RbCa₄AsO₃ (space group P6̄m2, hexagonal), uniaxial strain ε = -0.8% along [0001]
functional: PBE
energy relative to the unstrained structure: 0.292 meV per atom
uniaxial normal stress (compression negative): -0.358 GPa

Cs₂AgMnF₆ (space group Fm3̄m, cubic)
functional: PBEsol
DOS near EF (about ±0.2 eV): 0.238 states/eV per atom
spin polarization near the Fermi level: 100 %
largest local spin magnetic moment μ_spin: 3.708 μB

ZrTiN₂ (space group C2/m, monoclinic)
functional: PET-OMat-S (machine-learned potential)
formation energy per atom: -1.75 eV atom⁻¹

δ-HfN
functional: PBEsol
C44: 120.4 GPa
Voigt-Reuss-Hill Poisson ratio ν_VRH: 0.258
longitudinal acoustic velocity (polycrystalline average): 6.007 km s⁻¹
isotropic aggregate VS: 3.430 km s⁻¹
θD from the mean sound velocity: 504.2 K
measured: C44 150 GPa (295 K, neutron scattering), Poisson's ratio 0.25 (cubic), Debye temperature 421 K (calorimetric)